{"formula": "PtHfSe2Te2", "sg": "C2/m, monoclinic", "xc": "LDA", "theoretical band gap [eV]": 0.0}
{"formula": "CdCuGe2As4", "sg": "I-4, tetragonal", "case": "+2.4% biaxial strain parallel to (001)", "xc": "MS1", "theoretical band gap [eV]": 0.0}
{"formula": "6R-tantalum(IV) selenide", "case": "-1% biaxial strain parallel to (0001)", "xc": "HSEsol", "theoretical band gap [eV]": 0.0, "observed": "unstrained TaSe2 (2H, P63/mmc): band gap 0 eV (a metal, no gap)"}
{"formula": "InCu2AgPd2", "sg": "P-6m2, hexagonal", "case": "pressure: 4 GPa", "xc": "MS1", "theoretical band gap [eV]": 0.0}
{"formula": "PtSnSe4", "sg": "C2/m, monoclinic", "xc": "HSE06", "theoretical band gap [eV]": 1.0}
{"formula": "tungsten(IV) oxide", "sg": "Pbcn, orthorhombic", "xc": "LDA", "theoretical band gap [eV]": 0.0}
{"formula": "β-magnesium molybdate", "case": "-0.75% biaxial strain parallel to (001)", "xc": "BEEF-vdW", "theoretical band gap [eV]": 3.9, "observed": "MgMoO4 (C2/m): optical gap 4.97 eV (the energy at which the edge's Urbach tails converge, from 100 to 500 K, by optical absorption, on a single crystal)"}
{"formula": "Y4Co4InGa", "sg": "C2", "case": "no spin", "xc": "HSE06", "theoretical band gap [eV]": 0.0}
{"formula": "C2As2F12N2Te4", "sg": "P2_1/c, monoclinic", "case": "pressure: 8 GPa", "xc": "DSH", "theoretical band gap [eV]": 2.2}
{"formula": "V2GaO6", "sg": "C2/m", "xc": "HSE06", "theoretical band gap [eV]": 0.0}
{"formula": "Bi2Ba2O7", "sg": "C2/m, monoclinic", "case": "-2.4% biaxial strain parallel to (010)", "xc": "evGW0@r2SCAN", "theoretical band gap [eV]": 3.2}
{"formula": "C7H4Cl2O", "sg": "P2_1, monoclinic", "case": "pressure: 2 GPa", "xc": "HSE06+D3(BJ)", "theoretical band gap [eV]": 3.4}
{"formula": "BaSrYNbO6", "sg": "I-4", "xc": "r2SCAN", "theoretical band gap [eV]": 3.8}
{"formula": "Zn4MgS3Se2", "sg": "R3m, rhombohedral", "xc": "HSE06", "theoretical band gap [eV]": 2.6}
{"formula": "Mg3Zn3Se5Te", "sg": "P3m1", "case": "on the lattice of Cd3Zn3Se5Te", "xc": "MN15-L", "theoretical band gap [eV]": 1.4}
{"formula": "ScSbSe3", "case": "sheet", "xc": "HSE06", "theoretical band gap [eV]": 1.6}
{"formula": "AgNCO", "sg": "Pm, monoclinic", "xc": "HSE06+D3", "theoretical band gap [eV]": 3.1}
{"formula": "rhombohedral barium metatitanate", "xc": "QSGW", "theoretical band gap [eV]": 4.9, "observed": "BaTiO3 (P4mm): band gap 3.3 eV (n-type)"}
{"formula": "In5N3Sb2", "sg": "R3m, rhombohedral", "xc": "r2SCAN", "theoretical band gap [eV]": 0.0}
{"formula": "Sn2Mg2P3As", "sg": "C2, monoclinic", "xc": "SCAN0", "theoretical band gap [eV]": 2.8}
{"formula": "GaZr4SiC2", "sg": "P-6m2, hexagonal", "xc": "SG4", "theoretical band gap [eV]": 0.0}
{"formula": "C8H24Cl2AuN4O8", "sg": "P-1", "xc": "rVV10", "remark": "doubtful: the cells may be in different spin or electronic states, so their differences needn't come from the stated change", "theoretical band gap [eV]": 0.0}
{"formula": "La4SbS7", "sg": "P-4m2, tetragonal", "xc": "HSE06", "theoretical band gap [eV]": 0.0}
{"formula": "CoW5", "sg": "Cmmm, orthorhombic", "case": "-2.25% [100] uniaxial strain, lateral dimensions fixed", "xc": "BEEF-vdW", "theoretical band gap [eV]": 0.0}
{"formula": "AgLa2LiO2S2", "sg": "P-4m2, tetragonal", "xc": "LDA", "theoretical band gap [eV]": 2.2}
{"formula": "Al3Ga3P4N2", "sg": "P3m1, trigonal", "xc": "TM", "remark": "doubtful: the cell isn't fully relaxed", "theoretical band gap [eV]": 0.0}
{"formula": "AlInAg2S2TeSe", "sg": "P1, triclinic", "xc": "PBEsol+D3", "theoretical band gap [eV]": 0.8}
{"formula": "Fe2CuInSe4", "sg": "I-42m, tetragonal", "xc": "PBEsol+DMFT", "theoretical band gap [eV]": 0.0}
{"formula": "In4AlP4Sb", "sg": "R3m", "case": "+1% uniaxial strain along [0001]", "xc": "vdW-DF2", "theoretical band gap [eV]": 0.0}
{"formula": "NiMn6As2", "sg": "P-62m, hexagonal", "xc": "PBEsol+DMFT", "theoretical band gap [eV]": 0.0}
{"formula": "MgCdZnHgS4", "sg": "I-4", "xc": "TASK", "theoretical band gap [eV]": 2.6}
{"formula": "Fe4Ti3Si", "sg": "Im-3m", "xc": "HSE06", "theoretical band gap [eV]": 0.0}